Computed values

- monoclinic CdNiCl4 in C2/m, No. 12, +1.2% [010] uniaxial strain: rVV10 lowest optical phonon at the zone centre (negative if imaginary) 73.39 cm⁻¹
- alpha-quartz GeO2 in P3221, No. 154: DFT-PBEsol lowest optical phonon at the zone centre (negative if imaginary) 118.5 cm⁻¹, mean electronic relative permittivity 3.177 [observed: GeO2 (P42/mnm): electronic permittivity = 4.1 (in the basal plane)]
- orthorhombic Na2CaSe2 in Ibam, No. 72: DFT-PBEsol lowest optical phonon at the zone centre (negative if imaginary) -77.44 cm⁻¹, mean electronic relative permittivity 4.155, long-wavelength refractive index (mean over directions) 2.038
- Pd3Ag3Sn2 in Pmm2: MACE-MPA-0 (machine-learned potential) lowest optical phonon at the zone centre (negative if imaginary) 55.02 cm⁻¹